Calculated properties

Crystal & Symmetry & Case & Method & Theoretical E$_{g}$ (direct) [eV] & lab value \\
\hline
ZnSnO$_{3}$ & C2/m, no. 12 & (001) facet, 18.0 Å film & HSE06@PBE & 2.706 & bulk ZnSnO3 (R-3): optical gap = 3.7 eV (at an unstated temperature, by optical absorption) \\